| formula | space group | system | method | remark | result | observed |
|---|---|---|---|---|---|---|
| MgRh2In | Fm-3m | (110) surface, 6.6 Å film | GGA-PBEsol | - | WF 4.55 eV | - |
| HfSSe | C2/c | sheet, 1 layer | HSE06+D3 | - | calculated band gap 1.63 eV | - |
| LiBaBi | P63/mmc | neutral Li vacancy, 24-atom cell | HSE | doubtful | net spin magnetisation per cell 0.250 μ_B; maximum local spin moment 0.033 μ_B | - |
| InHS | P-1, #2 | neutral H vacancy, 24-atom host supercell, chemical potentials taken from the elemental phases | rVV10 | - | defect formation enthalpy ΔHf 2.23 eV | - |
| Li2PtAl | F-43m, #216 | (110) surface, 8.5 Å thick | HSE12s | - | calculated band gap 0.00 eV | - |
| PH4Br | P4/nmm | sheet, 2 layers | TASK | - | valence band maximum below the vacuum level 7.39 eV | - |
| Ga7AlP2As6 | R3m, #160 | substitutional Si impurity at the Ga site (site 6 of 7), sublattice concentration 1/21 | r²SCAN | - | lattice parameter a 3.983 Å; c 77.50 Å; mean distance between the dopant and its 4 nearest neighbours 2.384 Å; relative variation of the volume per atom 0.225 % | - |
| Nb3WC4 | R-3m | Ta substituting for W, 1 in 4 | r²SCAN | - | density of states N(E) averaged over approximately EF ± 0.4 eV 0.356 states/eV per atom | - |
| Y5Cd | P4/mmm, #123 | - | GGA-PBEsol | - | mean atomic volume 29.1 Å^3/atom | - |
| BaCa3Zr2Ti2O12 | R3m | - | r²SCAN | - | ΔHf -3.47 eV atom⁻¹ | - |
| Fe3Al2 | Fdd2, #43 | (100) surface, 6.4 Å thick | HSE | doubtful: the cells may differ in a second way, such as a distortion that only some of them made, so their differences needn't come from the stated change | density of states N(E) averaged over approximately EF ± 0.2 eV 0.278 states/eV per atom; spin polarization near the Fermi level -11.01 %; maximum local spin moment 3.141 μ_B | - |
| Ba6PtAs2 | C2/m, #12 | (010) surface, 9.2 Å thick | GGA-PBEsol | - | density of states N(E) averaged over approximately EF ± 0.2 eV 0.722 states/eV per atom | - |
| ordered Hf0.75Ti0.25As | P3m1, #156 | (11-20) surface, 3.7 Å thick | GGA-PBEsol | - | mean nearest-neighbour distance 2.566 Å; extent of the slab's atomic coordinates along the surface normal 2.630 Å; smallest interatomic separation 2.497 Å | - |
| HfPdCu | I4mm, #107 | (110) surface, 11.9 Å thick | r2SCAN+SOC | doubtful: it includes the strain energy of another functional's geometry | E_surf 1.72 J m⁻² | - |
| TiSe2O6 | R3 | Bi substituting for Ti, 1 in 4 | DFT-LDA | doubtful: it includes the strain energy of another functional's geometry | substitutional energy 7.06 eV | - |
| elpasolite K2LiAlH6 | - | neutral K vacancy, 40-atom host supercell, chemical potentials taken from the elemental phases | MACE-MPA-0 (machine-learned potential) | - | defect formation enthalpy ΔHf 1.57 eV | - |
| NiPo | P63/mmc, #194 | (10-10) surface, 10.8 Å thick | HSE | - | calculated band gap 0.00 eV | - |
| Ta | Im-3m | - | r²SCAN | - | lattice parameter a 3.306 Å | a = 3.303 Å (body-centered cubic, 293 K) |
| YScSe2 | Cm, #8 | - | GGA-PBEsol | - | bulk modulus K 88 GPa | - |
| CdI2-type SiS2 | - | substitutional Rh impurity at the Si site, sublattice concentration 1/9 | HSE06+D3(BJ) | - | calculated maximum gap around the Fermi energy 1.925 eV; calculated HOMO-LUMO gap 0.000 eV | - |
| V3Si5Ge | C2, #5 | - | PBEsol+DMFT | - | largest long-lived d-shell local moment in the paramagnetic state 0.228 μ_B; largest instantaneous d-shell magnetic moment 1.843 μ_B; quasiparticle mass renormalization 1.225 | - |
| AgGaTe2 | I-42d, #122 | - | MACE-MPA-0 (machine-learned potential) | - | bulk modulus K 37 GPa | bulk modulus 41.2 GPa (by x-ray diffraction under pressure, on a powder) |
| pyrochlore Er2Sn2O7 | - | substitutional N impurity at the O site (next to 4 Er), sublattice concentration 1/28 | r²SCAN | doubtful: it includes the strain energy of another functional's geometry | substitutional energy 6.03 eV | - |
| Hf2Nb2Ti3C7 | R-3m | - | optB88-vdW | doubtful: it includes the strain energy of another functional's geometry | ΔHf -0.88 eV atom⁻¹ | - |
| full-Heusler HfNi2Sn | - | substitutional Nb impurity at the Hf site, sublattice concentration 1/8 | HSE | - | density of states N(E) averaged over approximately EF ± 0.4 eV 0.304 states/eV per atom | - |
| Co7Ni2 | P-31m, #162 | (0001) surface, 12.0 Å thick | GGA-PBEsol | - | E_surf 2.63 J m⁻² | - |
| Ta5AlSi2 | I4/mcm, #140 | neutral antisite Ta on the Al sublattice, periodic cell with 32 atoms | MS-PBEl | - | density of states N(E) averaged over approximately EF ± 0.4 eV 0.381 states/eV per atom | - |
| AgSb2Te4 | R-3m, #166 | freestanding sheet, 2-layer | r2SCAN+D3(BJ) | - | calculated band gap 0.00 eV | - |
| HfTeHI | R3m | sheet, 1 layer | DFT-LDA | - | cleaving energy 0.24 J m⁻² | - |
| SmBiO2Br2 | P4mm, #99 | - | HSE | - | maximum local spin moment 4.907 μ_B | - |
| TiFe2Al | P4/mmm, #123 | neutral interstitial O atom, periodic cell with 32 atoms | GGA-PBEsol | - | density of states N(E) averaged over approximately EF ± 0.4 eV 0.855 states/eV per atom; net spin magnetisation per cell 0.000 μ_B; maximum local spin moment 0.000 μ_B | - |
| ZnO | Pbca, #61 | (100) surface, 8.2 Å thick | r²SCAN | - | calculated direct band gap 1.649 eV | bulk ZnO (wurtzite, P63mc): band gap 3.35 eV (300 K, direct) |